Calculated properties

Calculations on the reaction O-H* + Si2Cl6 → O-Si(SiCl3)Cl2* + HCl (first ligand exchange; SiCl3 = trichlorosilyl) on amorphous InGaZnO4 surface with an OH density of 6.9 nm⁻² (1.16 nm² surface cell) with ωB97M-V//r²SCAN+rVV10 (remark: not checked against measurements; one patch of a glass that a learned potential made) yield a net reaction energy including product desorption, from separated reactants to separated products of -0.93 eV, an E(separated products, best site found) − E(separated reactants) of -1.19 eV, a reaction energy ΔE, separated reactants → adsorbed products (before desorption) of -1.36 eV and a ΔE_des of the gaseous product of 0.42 eV.
Calculations on the gas-phase dissociation Nb(O)Me → NbO + CH3 with PBE0-D3(BJ)//ωB97X-D3(BJ) (remark: not checked against measurements) yield a bond dissociation energy (BDE) at 0 K of 2.50 eV.
Calculations on the point defect V_Si in orthorhombic Rh2Si in Pnma with LAK + defect scattering theory (remark: not checked against measurements) yield a Tr(Δρ_0)/(3c) (c → 0) of 31.0 μΩ cm per at.%.
Calculations on a Ga atom (bonded to 4 O at 1.83 to 1.89 Å) in amorphous Ga-Zn oxide (Ga:Zn = 5:1) (defect-free, quenched sample 2) with HSE06 on r²SCAN geometries (remark: such values missed their lab check; a learned potential made the glass) yield a ⁷¹Ga C_Q of 12.5 MHz.
With B2GP-PLYP-D3(BJ)//ωB97X-D3(BJ), we obtain for gaseous IrF2Cl2 (name: dichlorodifluoroiridium) (remark: not checked against measurements) a VIE of 11.55 eV, an electron affinity (vertical) of 4.27 eV, an AEA of 4.45 eV and an anion vertical electron detachment energy (VEDE) of 4.64 eV.
Calculations on F on O's site next to Si on Zr's site in monoclinic ZrO2 in P21/c (charge +1, on the O site with 3 Zr at 2.05 to 2.16 Å, atom: O with 1 Si at 1.78 Å and 3 Zr at 2.23 to 2.78 Å, 1.8 Å from the defect) with PBEsol ΔSCF on r²SCAN geometries (remark: such values missed their lab check) yield a ΔE_B(O 1s) relative to the same site in the perfect lattice of 0.25 eV and an O 1s core-level shift with respect to the site-averaged pristine bulk value of 0.47 eV.
With r2SCAN meta-GGA, we obtain for Heusler AlHfPd2 in Fm-3m (remark: not checked against measurements; the lattice has imaginary phonons at 295 K in one or more functionals) an area fraction of open FS sheets of 72 %, a closed electron pockets, proportion of FS area of 13 % and a contribution of closed hole sheets to the total Fermi surface area of 15 %.
Calculations on the point defect Ti_Si in cubic CoSi2 in Fm-3m (rich conditions defined by equilibrium with the elemental solids or by vacancy formation energies falling to zero, other intermetallic or compound phases disregarded) with RPBE on r²SCAN geometries (remark: not checked against measurements) yield a defect formation energy of dissolved Ti, Co-rich chemical potentials, bulk Ti reference of -0.82 eV and a defect formation energy of dissolved Ti, Si-rich chemical potentials, bulk Ti reference of -0.20 eV.
With r²SCAN+rVV10 on r²SCAN geometries, we obtain for an additional Al atom in BPSG containing three B and two P atoms for every 14 Si atoms (Fermi level in the centre of the gap) (remark: not checked against measurements; the glass is a bond-switching model) an equilibrium charge state of 1 e.
Calculations on a C atom (in C3H7Cl2Si; bonded to 3 H and C) of reacted Si(nPr)Cl3 (split into C3H7Cl2Si (on O) and Cl (on Hf)) on amorphous HfO2 with 6.7 OH per nm² (coverage 0.84 per nm²) with r²SCAN on r²SCAN+rVV10 geometries (remark: one small patch, and a learned potential made the glass; other products may be lower) yield a Q_Bader of C (ground state) of -0.03 e, a Bader charge on C in the core-hole state, including the charge of the hole of -1.09 e and a screening electrons gained by the adsorbate with the core hole (Bader count, which overstates charge transfer) of 0.10.
Calculations on the gas-phase dissociative electron attachment e⁻ + SiH2(NMe2)2 → SiH(NMe2)2⁻ + H with B2GP-PLYP-D3(BJ)//ωB97X-D3(BJ) (remark: not checked against measurements) yield an E_th (thermochemical, 0 K) of 2.91 eV.
Calculations on hexagonal InPdLu in P-62m with RPBE yield a lattice parameter a of 7.782 Å and a unit-cell parameter c of 3.7774 Å. Measurements on it find a = 7.62, c = 3.692 Å (room-temperature powder XRD).
Calculations on interstitial H near the interface of amorphous SiO2 on amorphous InGaZnO4 (1.5 Å into the amorphous SiO2 from interface 1, bonded to 1 O at charge +1, bonded to 1 In + 1 Zn at charge -1) with TASK (remark: one site in one model; shallow levels aren't counted) yield a most stable charge state over the full E_F range of the a-InGaZnO4 bandgap of 1 e.
With ωB97M-V//ωB97X-D3(BJ), we obtain for dissociative ionization of gaseous TaHF3 into TaHF2 + F⁺ + 2 e⁻ by electron impact (remark: not checked against measurements; a ground state's spin is unsure) an E_th (thermochemical, 0 K) of 23.46 eV.
With LAK, we obtain for C40 TaSi2 in P6222 (r2SCAN structure) an a-axis ρ₀λ figure of merit in the constant-mean-free-path approximation of 19.0 ×10⁻¹⁶ Ω m², a ρ₀λ product along c (constant mean free path approximation) of 20.7 ×10⁻¹⁶ Ω m² and a ρ·λ (constant-MFP model, with ρ taken as 3/Tr σ) of 19.5 ×10⁻¹⁶ Ω m².
With r²SCAN+rVV10, we obtain for an O atom (bonded to C, and to Cu of the surface) of intact adsorbed HCOOH on clean Cu(111) (surface coverage 1.14 nm⁻²) an oxygen–carbon bond length of 1.22 Å, an interatomic distance of the O-Cu bond (adsorbate to substrate) of 2.10 Å and a vertical distance above the highest heavy atom of the adsorbate-free surface of 2.2 Å.
With ωB97M-V, we obtain for the gas-phase reaction MoOBr4 + NH3 → MoOBr3(NH2) + HBr (remark: the program warned about an electronic state) an absolute wavenumber of the transition state's imaginary normal mode of 72 cm⁻¹, an internuclear distance of the partially broken N-H bond in the activated complex of 1.135 Å, an internuclear distance of the partially broken Mo-Br bond in the activated complex of 3.853 Å, a Br-H distance of the forming bond at the TS of 1.877 Å and a Mo-N distance of the forming bond at the TS of 2.157 Å.
With r²SCAN+rVV10, we obtain for the reaction Y-O + H2O → Y-OH + H-O of one molecule with one Y-O bond in vitreous Y2O3 (at one 2.18 Å bond picked as typical, with the attacked Y bonded to 6 O, and the leaving O to 5 Y at angles of 85°, 103°, 118° and 150° to the bond) (remark: a learned potential made the glass) a calculated zone-centre energy gap of the cell prior to the molecule's arrival of 4.28 eV.
Calculations on the surface reaction Al(Me-amd)(CH3)(ads) → Al(Me-amd)(ads) + CH3(ads) on RhAl(110) (Al/Rh termination) (Me-amd: N,N'-dimethylacetamidinate) with harmonic transition-state theory on rev-vdW-DF2 (remark: this method missed its lab check on barriers) yield a base-10 logarithm of the forward reaction rate constant in s⁻¹ at 200 °C of 5.9, a base-10 logarithm of the forward reaction rate constant in s⁻¹ at 300 °C of 7.3, a base-10 logarithm of the forward reaction rate constant in s⁻¹ at 400 °C of 8.2 and a log10(k_rev/s⁻¹) at 300 °C, per site at unit coverages of 6.9.
With DFT (PBEsol), we obtain for Sn-alloyed SrTiO3 perovskite with 4 Sn on the Ti sublattice per 8 formula units (one quasi-random cell, stress-free, space group Cc) (remark: not checked against measurements; its symmetry isn't settled) a frequency of the lowest optical mode at Γ in the 40-atom cell without LO-TO splitting of 22 cm⁻¹ and a highest optic-mode wavenumber at the Brillouin-zone centre (cell of 40 atoms, LO–TO splitting omitted) of 782 cm⁻¹.
Calculations on P42/nmc tetragonal HfO2 containing 3.12% aluminum and 3.12% tantalum on the metal sites (fully relaxed, single Hf30AlTaO64 SQS) with r²SCAN+rVV10 (remark: the tetragonal cell is distorted, and is tetragonal only on average) yield an average Bader charge of Al of 2.59 e, an average Bader charge of Hf of 2.74 e, an average Bader charge of Ta of 3.03 e and an average Bader charge of O of -1.37 e.
Calculations on the gas-phase ion-pair formation e⁻ + ZrCp(OH) → ZrCp⁺ + OH⁻ + e⁻ with B2GP-PLYP-D3(BJ)//ωB97X-D3(BJ) (remark: not checked against measurements) yield an E_th (thermochemical, 0 K) of 9.41 eV.
Calculations on an isolated neutral Cl–Ca atom pair (spin treatment: unrestricted, state: lowest found) with scalar-relativistic ωB97M-V (remark: unlike r2SCAN's) yield a number of spin-up minus spin-down electrons with the atoms 1 Å apart of 1.
With LC-ωPBE-D3(BJ)/SMD//B3LYP-D4 with no outer waters and a literature proton hydration energy, we obtain for [Fe(C6H5O2)(H2O)4]²⁺(aq) ⇌ [Fe(C6H4O2)(H2O)4]⁺(aq) + H⁺(aq) (ligand, in any protonation state: catecholate) (remark: the same calculation in ωB97M-V/SMD missed its lab check; the method's mean absolute error on like measurements is 4.1 log units; a ligand is largely a radical, so the oxidation state is only formal) a negative base-10 logarithm of the acid dissociation constant at 25 °C of -4.8.